Simulation summary

When PbCd4Se5 (Imm2) is calculated with DFT-HSE06, the calculated band gap is 1.96 eV.

We ran GLLB-SC on Ba₅P₄ (Cmce, orthorhombic) (under biaxial strain of +1.5% in the (001) plane) and found that its calculated band gap is 2.32 eV.

When GaAl₂SrGe (Imm2, orthorhombic) is calculated with DFT-HSE06, the calculated band gap is 0.00 eV.

When HgI2Cl (P1) is calculated with HSEsol, the calculated band gap is 2.84 eV.

When CdPt₃ (Cmmm, orthorhombic) (cell parameters taken from Pt₃In) is calculated with r2SCAN+SOC, the calculated band gap is 0.00 eV.

We ran DFT-HSE06 on Al₄ScSb₅ (I4̄, tetragonal) and found that its calculated band gap is 1.87 eV.

We ran DFT-PBEsol on MgBa₂Si (Amm2, orthorhombic) and found that its calculated band gap is 0.00 eV.

When Al₂ZnSc₃ (P4/mmm, tetragonal) is calculated with DFT-HSE06, the calculated band gap is 0.00 eV.

As measured, unstrained BeTe (F-43m) has a band gap of 2.8 eV. We ran MVS on BeTe (P42/mnm) (-1% uniaxial strain along [110]) and found that its calculated band gap is 2.59 eV.

When Al₂Ga₄BP₇ (R3m, rhombohedral) is calculated with r2SCAN0, the calculated band gap is 2.30 eV.

When SnCdCu₂S₂Se₂ (C2, monoclinic) (under biaxial strain of +0.75% in the (001) plane) is calculated with DFT-HSE06, the calculated band gap is 0.92 eV.

When AlGa₄InSb₆ (P3m1, trigonal) is calculated with DFT-HSE06, the calculated band gap is 0.54 eV.

We ran DFT-HSE06 on In₃AlCd₂Y₆ (I4mm, tetragonal) and found that its calculated band gap is 0.00 eV.

When Tl₃InP₂Bi₂ (C2, monoclinic) is calculated with HSE12s+SOC, the calculated band gap is 0.00 eV.

When HgBr2 (Cmc21) is measured, the band gap is 3.6 eV (diffuse reflectance). When HgBr2 (P3m1) is calculated with DD-RSH-CAM, the calculated band gap is 3.51 eV.

When AlGa₂B₃N₂P₄ (Cm, monoclinic) (under biaxial strain of +1.5% in the (001) plane) is calculated with r2SCANh, the calculated band gap is 1.05 eV.